Computed values

* PdNiSi4 in R-3m: DFT-PBEsol density 5.298 g/cm³, mean distance to the nearest neighbour 2.364 Å, lattice constant a 3.932 Å, lattice constant c 19.48 Å, mean distance from the Pd site to its 8 nearest neighbours 2.467 Å
* B1 lanthanum monotelluride: DFT-PBEsol volume 32.6 Å³/atom [experiment: volume = 33.11 Å³/atom (diffraction)]
* Nb3ZrO8 in I-42m, +0.75% biaxial strain in the (110) plane: DFT-PBEsol (remark: doubtful: the cells may differ in a second way, such as a distortion that only some of them made, so their differences needn't come from the stated change) volume 10.5 Å³/atom
* ScCu4Al8 in I4/mmm: DFT-r2SCAN volume 14.6 Å³/atom
* IrPdCo2Ge4 in Pm: PET-OMat-S (machine-learned potential) volume 14.9 Å³/atom
* scheelite-type bismuth arsenate: DFT-PBEsol volume 12.7 Å³/atom [experiment: volume = 12.58 Å³/atom (diffraction)]
* NiPtGeSi in Pm: MACE-MPA-0 (machine-learned potential) (remark: without LO-TO splitting) highest zone-center phonon 361 cm-1
* ZrNbTi2Si4 in Pmmm, at p = 2.5 GPa: PET-OMAD-S (machine-learned potential) volume 15.1 Å³/atom
* L12 MnPt3, without spin polarization: DFT-PBE density of states within about 0.4 eV of the Fermi level 1.879 states/eV per atom
* Ca6AuAl in C2/m: r2SCAN+rVV10 (remark: doubtful: it includes the strain energy of another functional's geometry) formation energy -0.19 eV/atom
* SnSi3Ge4 in Amm2: DFT-PBE formation energy 0.07 eV/atom
* SnSi5C6 in P3m1: DFT-PBEsol volume 11.2 Å³/atom
* NaAu4Bi2 in R-3m: MACE-MPA-0 (machine-learned potential) formation energy -0.07 eV/atom
* MnFeNi6 in P4/mmm, (001) biaxial strain, ε = +1%: MACE-MPA-0 (machine-learned potential) energy relative to the unstrained cell 1.817 meV/atom, mean in-plane stress, positive in tension 2.518 GPa
* Co3NiFe8 in Pm-3m: SCAN magnetic moment 2.44 μB/atom
* Pb3ZrSn2O9 in Cmmm, constrained to the Pb3ZrTi2O9 lattice: DFT-r2SCAN calculated smallest direct gap 3.162 eV
* W3GeSi5 in Fmm2, +1.5% biaxial strain in the (001) plane: DFT-PBEsol longest distance from Ge to its first shell of neighbours 2.689 Å, strain normal to the (001) plane -0.533 %
* BaSnGe2O7 in Imma: DFT-PBEsol volume 11.8 Å³/atom
* La2Y2Sc2O9 in P3m1: DFT (LDA) electron effective mass 1.56 m_e
* In5GaTe6, nanosheet: DFT-PBEsol electron affinity 3.86 eV
* In4P3As in R-3m, (10-10) biaxial strain, ε = -0.8%: MACE-MPA-0 (machine-learned potential) volume 21.5 Å³/atom
* CdZnI4, nanosheet: DFT-PBEsol electron affinity 3.96 eV
* Ag3In3SnSb in Pmm2, +2.4% strain along [010], no Poisson relaxation: vdW-DF-cx density of states within about 0.2 eV of the Fermi level 0.376 states/eV per atom
* Zr2NbO6 in Immm: SevenNet-l3i5 (machine-learned potential) volume 11.2 Å³/atom
* GeSi3C4 in Pmm2, -3% biaxial strain in the (001) plane: r2SCAN+rVV10 lattice constant a 2.524 Å, lattice constant b 2.767 Å, lattice constant c 12.25 Å, density 3.978 g/cm³, mean distance to the nearest neighbour 1.845 Å, shortest distance from C to its first shell of neighbours 1.522 Å
* TaSiC2 in P6_3mc: SevenNet-l3i5 (machine-learned potential) shear modulus (Hill average) 71.51 GPa, Young's modulus (Hill average) 191.6 GPa, elastic constant C11 318.4 GPa, elastic constant C12 132.2 GPa, elastic constant C13 142.4 GPa, elastic constant C33 316.8 GPa
* LuIn2GaO6 in R3: DFT-PBE bulk modulus 153 GPa
* Hg5S2Se3 in I-4m2: PET-OMat-S (machine-learned potential) volume 29.3 Å³/atom
* HfNbCN in R3m, under uniaxial strain of -1.5% in the [1-100] direction: DFT-PBE density of states within about 0.2 eV of the Fermi level 0.334 states/eV per atom, mean Fermi velocity 6.605 10⁵ m/s, energy relative to the unstrained cell 3.481 meV/atom, uniaxial stress, positive in tension -6.510 GPa
* TlSnF3 in Pm-3m, at p = 1.5 GPa: DFT-PBEsol volume 19.3 Å³/atom
* ZrS2, sheet, -1.5% biaxial strain in its plane: DFT-r2SCAN lowest optical phonon at the zone centre (negative if imaginary) 162.2 cm⁻¹
* CuAlCr4S8 in F-43m, (111) biaxial strain, ε = +1%: DFT-PBE magnetic moment 0.86 μB/atom